{"compound": "hexagonal ordered In₀.₅Ga₀.₅Se", "space_group": "P-6m2, no. 187", "method": "PBE+D3(BJ)", "compression modulus [GPa]": 29}
{"compound": "orthorhombic Sc₂AlN₃", "space_group": "Immm, no. 71", "system": "+6.75% [001]/[100] shear strain", "method": "PET-OMAD-S (machine-learned potential)", "energy difference ΔE with respect to the unstrained lattice [meV per atom]": 19.91, "τ [GPa]": 9.352}
{"compound": "rhombohedral BiAlO₃", "space_group": "R3m, no. 160", "system": "uniaxial strain ε = +0.75% along [11-20]", "method": "PET-OMat-S (machine-learned potential)", "mean atomic volume [A^3/atom]": 11.5}
{"compound": "h-boron nitride", "space_group": "P6₃/mmc, no. 194", "system": "uniaxial strain ε = -2.4% along [11-20]", "method": "GFN1-xTB (tight binding)", "energy difference ΔE with respect to the unstrained lattice [meV per atom]": 13.32, "uniaxial stress (tension positive) [GPa]": -19.55}
{"compound": "alpha-quartz silicon(IV) oxide", "method": "Tersoff (force field)", "mean atomic volume [A^3/atom]": 13.7, "expt.": "volume = 12.56 Å³/atom (diffraction)"}
{"compound": "trigonal TaNbC", "space_group": "P3m1, no. 156", "method": "PW91", "electronic density of states at the Fermi level N(E_F) [states/eV per atom]": 0.254}
{"compound": "Na2OsCl3Br3", "space_group": "Fmm2", "method": "MACE-MPA-0 (machine-learned potential)", "ΔE_f [eV/atom]": -1.01}
{"compound": "tetragonal yttrium orthotantalate", "space_group": "P-4m2, no. 115", "system": "under 9 GPa", "method": "RPBE", "mean atomic volume [A^3/atom]": 11.3, "expt.": "YTaO4 (P2/c) at ambient pressure: volume = 12.21 Å³/atom (diffraction)"}
{"compound": "Be", "space_group": "P63/mmc", "method": "PBEsol", "remark": "without LO-TO splitting", "top zone-centre optical mode [cm⁻¹]": 699}
{"compound": "TiMoN2", "space_group": "P-3m1", "system": "+2% uniaxial strain along [1-100]", "method": "PBE", "N(E) within ~0.2 eV of E_F [states/eV per atom]": 0.319, "average Fermi velocity [10⁵ m/s]": 3.378, "energy difference ΔE with respect to the unstrained lattice [meV per atom]": 5.259, "uniaxial stress (tension positive) [GPa]": 8.481}
{"compound": "trigonal Ge₂SiC", "space_group": "P3m1, no. 156", "system": "under 12 GPa", "method": "GFN1-xTB (tight binding)", "N(E) within ~0.2 eV of E_F [states/eV per atom]": 0.464}
{"compound": "rhombohedral Li₈GeO₆", "space_group": "R-3, no. 148", "system": "biaxially strained by +0.8% in the (0001) plane", "method": "GLLB-SC", "calculated lowest direct bandgap [eV]": 7.097}
{"compound": "triclinic Ga₃Al₃AsP₅", "space_group": "P1, no. 1", "method": "PBE+D3(BJ)", "directional harmonic mean hole mass ⟨1/m_h*⟩⁻¹ [m₀]": 0.256}
{"compound": "Zr2PbSi3", "space_group": "C2/m", "method": "PBE", "mean atomic volume [A^3/atom]": 19.0}
{"compound": "monoclinic In₄Ga₂P₃Sb₂As", "space_group": "Cm, no. 8", "method": "SCAN", "calculated band gap [eV]": 0.00}
{"compound": "TiWNi2Si4", "space_group": "P2/m", "system": "at 2 GPa", "method": "r2SCAN", "N(E) within ~0.2 eV of E_F [states/eV per atom]": 0.429}